Computed values

Formula & Symmetry & Functional & Volume [Å³ per atom] & experiment \\
\hline
Ba1 Se7 Tl4 & P4/mbm & r2SCAN+rVV10 & 27.6 & - \\
As1 P1 Tl2 & I-42d & hybrid DFT (HSE06) & 28.9 & - \\
O5 Tl5 V1 & P1 & r2SCAN+rVV10 & 20.2 & - \\
ytterbium difluoride & Fm-3m & DFT (r2SCAN) & 14.2 & - \\
B3 Ta1 W2 & Cmcm & r2SCAN+D4 & 10.5 & - \\
BeB2O4 & P21/c & DFT (r2SCAN) & 7.0 & - \\
Al1 As1 Si4 & P3m1 & r2SCAN+rVV10 & 21.0 & - \\
I1 Sn5 Te4 & I4/m & r2SCAN+rVV10 & 32.7 & - \\
K1 S8 V6 & P-3 & DFT (r2SCAN) & 17.7 & - \\
Al6 Au5 Hg1 Li1 Mg11 O24 & P-1 & r2SCAN+rVV10 & 10.2 & - \\
LuYCo4 & Immm & DFT (r2SCAN) & 17.1 & - \\
P1 S3 Sc3 & Pm-3m & r2SCAN+rVV10 & 19.9 & - \\
Cu2 O5 Sr2 & P2/c & r2SCANh & 14.5 & - \\
Ac1 Mg1 Sb2 & Pbcm & optB86b-vdW & 30.0 & - \\
Ge2 S1 Se1 & P21/m & r2SCAN+rVV10 & 25.2 & - \\
MgZnS2 & P-4m2 & r2SCAN+rVV10 & 20.9 & - \\
Tm3Lu5O12 & R-3 & hybrid DFT (HSE06) & 14.0 & - \\
Bi2 Rh3 & R-3m & DFT (r2SCAN) & 19.5 & - \\
Hg2 Mo2 O7 & P-1 & DFT (r2SCAN) & 15.8 & - \\
Al5 Li6 Nb1 O12 & R3m & DFT (r2SCAN) & 8.3 & - \\
Nd4 Rb3 Te8 Tl1 & R-3m & r2SCAN+rVV10 & 38.1 & - \\
Br1 Cl1 Na2 Rb2 Sb2 Sn2 & R3m & HSE06+D3 & 31.4 & - \\
Co3 Li3 Ni6 Sn8 Ti8 & R3m & r2SCAN+rVV10 & 15.2 & - \\
Zn3Ga4Hf8N8S2Cl4 & P-3 & r2SCAN+rVV10 & 16.8 & - \\
ZrNb2 & Fd-3m & r2SCAN+D4 & 20.1 & - \\
Ru2AlP & P21 & DFT (r2SCAN) & 13.4 & - \\
Ba1 Pt2 Ra7 Te2 & P3m1 & r2SCAN+rVV10 & 51.8 & - \\
Be5 Mg7 O24 Si6 & P1 & DFT (r2SCAN) & 10.7 & - \\
Tl2CaSe2 & R-3m & r2SCAN+rVV10 & 29.7 & - \\
Sc2Mo7Ni & P4/mmm & DFT (r2SCAN) & 16.1 & - \\
As4 Co1 Os2 P2 & P-1 & DFT (r2SCAN) & 15.7 & - \\
Hf1 Mo2 & Fd-3m & DFT (r2SCAN) & 17.9 & volume 17.93 Å³/atom (diffraction) \\